With r2SCANh, we obtain for triclinic Cs<sub>2</sub>K<sub>3</sub>Li<sub>3</sub>BaCaNi<sub>2</sub>As<sub>4</sub>S<sub>4</sub> (P-1) a formation energy of -1.16 eV/atom.
Calculations on tetragonal In<sub>2</sub>Se<sub>2</sub>S (I4<sub>1</sub>md) with HSE yield a calculated least direct gap of 2.35 eV.
Calculations on LaOCl (R-3m) with r²SCAN yield a volume of 23.5 Å³/atom. Experiment gives LaOCl (P4/nmm) a volume of 19.47 Å³/atom (293 K, diffraction).
Calculations on hexagonal MgTi<sub>36</sub>CdSi<sub>16</sub>N<sub>18</sub> (P-6m2) with r²SCAN yield a volume of 12.4 Å³/atom.
With r²SCAN, we obtain for hexagonal RbSc<sub>19</sub>Zr<sub>4</sub>O<sub>4</sub> (P-6m2) (remark: the magnetic order is undecided) a largest atomic moment of 0.50 μB, a magnetisation of 0.18 T, a size of the spin polarisation at Fermi level of 9 % and a lead of parallel spins over the best other order of 0.0 meV per magnetic atom.
Calculations on the (0 1 -1) face of triclinic GdCu<sub>11</sub>AlNb<sub>3</sub>O<sub>16</sub> (P1) with r²SCAN (remark: may be polar) yield a surface energy of 0.64 J/m2.
With r²SCAN, we obtain for tetragonal LaAgOSe (P4/nmm) a shear modulus of 36 GPa and a Young's modulus of 93 GPa.
Calculations on the neutral V<sub>O</sub> defect in monoclinic RuTaO<sub>5</sub> (P2/c) (O-rich) with r²SCAN yield a formation energy of 2.43 eV.
With HSE06 with spin-orbit coupling, we obtain for rhombohedral MgSi<sub>2</sub>C<sub>2</sub> (R-3m) an excess of the least direct gap over the band gap by HSE06 with spin-orbit coupling of 2.34 eV and a narrowing of HSE06's band gap by spin-orbit coupling of 0.00 eV.
With r²SCAN, we obtain for tetragonal RuCu<sub>2</sub>Al<sub>2</sub> (I4/mmm) a formation energy of -0.48 eV/atom.
With r2SCAN+rVV10, we obtain for monoclinic TiGe<sub>2</sub>F<sub>8</sub> (Pc) a shear modulus of 15 GPa and a Young's modulus of 36 GPa.
With learned potential, on a structure that it relaxed and DFT didn't, we obtain for the (10-10) surface of ZrTa2AlC2 (P63/mmc) (slab: large) an adsorption energy of CO by a learned potential, on a structure that it relaxed and DFT didn't of -1.23 eV.
Calculations on tetragonal ThCoNiGa<sub>2</sub> (P4/nmm) with DFT-LDA yield a bulk modulus of 149 GPa.
With r²SCAN, we obtain for hexagonal YZrWOs<sub>3</sub> (P6<sub>3</sub>mc) a bulk modulus of 236 GPa.
With r²SCAN, we obtain for CaPd3O4 (Pm-3n) a shear modulus of 61 GPa and a Young's modulus of 164 GPa.
Calculations on cubic Zn<sub>3</sub>Al<sub>2</sub>Ge<sub>3</sub>P<sub>8</sub> (I-43m) with HSE yield a calculated least direct gap of 1.53 eV.
With r2SCAN+U, we obtain for TiSiO4 (I41/amd) a formation energy of -3.09 eV/atom.
With r2SCAN, against HSE06's band edges, we obtain for the B<sub>Si</sub> defect in chalcopyrite magnesium silicon phosphide (I-42d) a defect's donor level, below the conduction-band bottom of 1.47 eV, a defect's acceptor level, above the valence-band top of 0.53 eV, a defect's deepest level, from the nearer band edge of 0.53 eV, a peak of the defect's emission of 1.22 eV and a defect's classical barrier to capture of 1.13 eV.
Calculations on CsNaTeOF6 (Cmc21) with HSE yield a calculated band gap of 4.68 eV.
With r²SCAN, we obtain for monoclinic W<sub>3</sub>TcAs<sub>8</sub> (C2/m) a shear modulus of 88 GPa and a Young's modulus of 222 GPa.
With HSE, we obtain for CsMgBeClF4 (F-43m) a calculated least direct gap of 6.63 eV, a density of 3.56 g/cm³ and an energy above competing phases of 98 meV/atom.
Calculations on LiAl2O2N (Pmc21) with r2SCAN+rVV10 yield a density of 2.94 g/cm³, an energy above competing phases of 33 meV/atom and a cohesive energy of 5.80 eV/atom.
Calculations on double perovskite La<sub>2</sub>MgGeO<sub>6</sub> with HSE yield a calculated band gap of 6.01 eV.
With r²SCAN, we obtain for trigonal Zr<sub>2</sub>Ta<sub>4</sub>InC<sub>4</sub>Bi (P3m1) a calculated band gap of 0.00 eV.